DFT results

Calculations on In2AlGa2P4As (Cm) (-2.4% uniaxial strain along [100]) with GGA-PBEsol yield a calculated energy band gap of 1.10 eV. Calculations on Al3In3P2Bi3Sb (Pmm2) with PET-OMAD-S (machine-learned potential) yield a ΔEf of -0.04 eV per atom. With rigid-ion Morse (force field), we obtain for BaCu2O2 (I4_1/amd) (uniaxial strain ∥ [001]: +3%) (remark: doubtful: it relaxed to a cell whose proportions differ from the given one's by over 8%) a mean atomic volume of 16.2 A^3/atom. In experiments on unstrained BaCu2O2 (I41/amd), the volume is 16.48 Å³/atom (diffraction). With SevenNet-0 (machine-learned potential), we obtain for SrFeHgGa2 (P4/mmm) (remark: not the ground state) a bulk modulus K of 57 GPa. With SevenNet-0 (machine-learned potential), we obtain for Y2AlBN4 (P-6m2) (remark: without LO-TO splitting) a highest Γ-point phonon frequency of 1212 cm-1. With r²SCAN, we obtain for Ti3Rh6Fe2Ni (C2/m) a net magnetic moment μ of 0.74 μB per atom. With HSE, we obtain for In5As3S3 (Pmm2) (ε_biax = +3.6% in the (010) plane) a calculated energy band gap of 0.97 eV. With PET-OMat-S (machine-learned potential), we obtain for Mn2FeNi2CoAl2 (P-4m2) a bulk modulus K of 177 GPa. With r²SCAN, we obtain for La3Y2LuO9 (P3m1) a calculated energy band gap of 3.82 eV. With GGA-PBEsol, we obtain for Zn2CdHg2Se2Te3 (P1) (P1 ordering, 54% unlike pairs) a mean atomic volume of 29.3 A^3/atom. With r²SCAN+D3(BJ), we obtain for CdZn6Se7 (R3m) (ε_biax = +1.5% in the (0001) plane) a hole effective mass (harmonic mean over directions) of 0.438 m_0, an E(ε) − E(0) of 3.961 meV atom⁻¹ and an average in-plane normal stress (+ tensile, − compressive) of 1.798 GPa. Calculations on Au2Cu2O3 (I4_1/amd) with mBEEF yield an electron spin polarization in an energy window around EF of -9.06 %. Calculations on Ruddlesden–Popper Sr4Ti3O10 (pressurized to 12 GPa) with PET-MAD-S 1.6 (machine-learned potential) yield a mean atomic volume of 11.8 A^3/atom. Calculations on full-Heusler FeCo2Ga (pressurized to 4.5 GPa) with WC yield a net magnetic moment μ of 1.24 μB per atom. When FeCo2Ga (Fm-3m) at ambient pressure is measured, the saturation moment per atom is 1.26 μB. With HSE06+D3, we obtain for C6F4I2 (P2_1/c) (pressurized to 1.5 GPa) a cell parameter a of 7.793 Å, a cell parameter along the b axis of 5.868 Å, a c-axis lattice parameter of 8.747 Å, a ρ_calc of 3.385 g/cc, a mean nearest-neighbor separation of 1.464 Å and a minimum distance from C to its nearest neighbors of 1.335 Å. Measurements on C6F4I2 (P21/c) find a = 6.219, b = 11.617, c = 5.788 Å (180 K, X-ray diffraction, on the paper's own axes). With DSH, we obtain for CH8AsN3O4 (P2_1/c) (pressurized to 2 GPa) a calculated smallest valence-to-conduction band gap at the same k-point of 8.118 eV. With r²SCAN, we obtain for Mn4P3 (C2/m) (at 6 GPa) a net magnetic moment μ of 1.36 μB per atom. Calculations on orthorhombic KAlO2 (ε_biax = -1.6% in the (001) plane) with HLE16 yield an electron effective mass of 0.53 m_0. Calculations on Sn2Pb3Si3 (Amm2) (ε_biax = -1.5% in the (001) plane) with GGA-PBEsol yield a calculated energy band gap of 0.00 eV. With optPBE-vdW, we obtain for C6H3F5O3Se (P-1) (pressurized to 1.5 GPa) a mean atomic volume of 10.7 A^3/atom. Calculations on Li2BaGeO4 (I-42m) with rigid-ion Morse (force field) yield a wavenumber of the lowest-lying optical phonon at the Brillouin zone centre (negative if imaginary) of 130.4 cm-1. Calculations on AuGaSe2 (R-3m) with MS2 (remark: doubtful: it includes the strain energy of another functional's geometry) yield a ΔEf of -0.22 eV per atom. Calculations on c-BN (sheared by +3.6% between the [110] and [001] axes) with v2-sregTM yield a threshold energy for strong absorption (10 per micrometer) of 9.045 eV, a reflectance at 589 nm of 13.35 %, a 589 nm refractive index of 2.151, an extinction coefficient k at 589 nm of 0.000, a 193 nm refractive index of 2.409 and an extinction coefficient k at 193 nm of 0.000. Measurements on unstrained BN (zinc blende, F-43m) find a refractive index of 2.1 (300 K, infrared). With GGA-PBEsol, we obtain for Ir5Al7 (P3m1) (same cell size and shape as Ir5Co7) a mean nearest-neighbor separation of 2.501 Å and a mean Al-site bond distance (CN = 12) of 2.586 Å.